Calculated properties

compound	symmetry	case	functional	remark	result	experimental value
tetragonal ordered Mg<sub>0.25</sub>Cd<sub>0.25</sub>Zn<sub>0.5</sub>Se	P-42m	-	DFT-r2SCAN	-	atomic volume 25.1 Å^3/atom	-
CeCuGe	P63/mmc	+1.6% biaxial strain in the (0001) plane, other dimensions held	AM05	-	net magnetization 0.31 μ_B/atom	unstrained CeCuGe (P63/mmc): saturation moment per atom 0.4 μB (powder, 4.2 K, magnetization to 35 T extrapolated to zero field)
cubic NbMnRuIr	F-43m	+0.5% equibiaxial strain in (111)	DFT-r2SCAN	-	length of lattice vector a 6.234 Å; theoretical density 12.09 g/cm³; ⟨d<sub>NN</sub>⟩ 2.683 Å; shortest center-to-vertex distance in the Ir coordination polyhedron 2.685 Å; maximum first-shell Ir–neighbour separation r<sub>max</sub> 2.705 Å; lattice strain Δd/d<sub>0</sub> of the (111) planes -0.356 %	-
rhombohedral ScInO	R-3m	-	DFT-HSE06	-	calculated band gap 0.00 eV	-
orthorhombic ZrMoN<sub>2</sub>	Pmmn	-	DFT-HSE06	-	average DOS within approximately ±0.2 eV of the Fermi level 0.426 states/eV per atom	-
hexagonal VNiAs	P-62m	-	DFT-PBEsol	-	atomic volume 12.6 Å^3/atom	-
BaSrRh2Co2As4	C222	-	SOGGA	-	atomic volume 18.9 Å^3/atom	-
α-NaBH4	F-43m	-	DFT-PBEsol	-	calculated lowest direct bandgap 6.655 eV	-
CuAu-ordered GaAlN2	P-4m2	-	DFT-r2SCAN	-	energy per atom referenced to the R3m structure -4.16 meV atom⁻¹	-
tetragonal TaNbCuNi	P4mm	-	OFR2	-	E<sub>form</sub> -0.05 eV/atom	-
rhombohedral BiSc<sub>3</sub>S<sub>2</sub>Te<sub>4</sub>	R3m	-	r2SCAN+D3(BJ)	without LO-TO splitting	ω<sub>max</sub>(Γ) 279 cm-1	-
tetragonal In<sub>4</sub>NPAs<sub>2</sub>	P-4m2	-	DFT-r2SCAN	-	E<sub>form</sub> -0.18 eV/atom	-